orthorhombic Rb3Cu2I5 [Immm]
functional: MACE-MPA-0 (machine-learned potential)
highest Γ-point phonon frequency of the simulation cell: 156.1 cm-1

GeIBr2 [C2/m]
functional: rVV10
lowest Γ-point phonon frequency excluding acoustic modes (imaginary reported as negative): 18.50 cm-1

monoclinic CdHg2ZnS4 [Cm], -1% [100] uniaxial strain
functional: DFT-PBEsol
remark: without LO-TO splitting
highest phonon wavenumber at q = 0 (without LO–TO splitting): 314 cm-1

orthorhombic Ba2ScO3 [Immm]
functional: HISS
cell volume per atom: 18 Å^3/atom

Pt2Si [I4/mmm]
functional: SCAN
heat of formation: -0.9 eV per atom
measured: formation enthalpy -190 kJ/mol (298.15 K, calorimetry)

monoclinic MgAg2Al2 [C2/m], pressure: 3 GPa
functional: DFT-HSE06
remark: without LO-TO splitting
highest phonon wavenumber at q = 0 (without LO–TO splitting): 342 cm-1

monoclinic Ba4Tl3InP4 [Cm]
functional: DFT-r2SCAN
remark: without LO-TO splitting
highest phonon wavenumber at q = 0 (without LO–TO splitting): 237 cm-1

rhombohedral HfSi3CGe3 [R3m]
functional: DFT-r2SCAN
lowest Γ-point phonon frequency excluding acoustic modes (imaginary reported as negative): 55.35 cm-1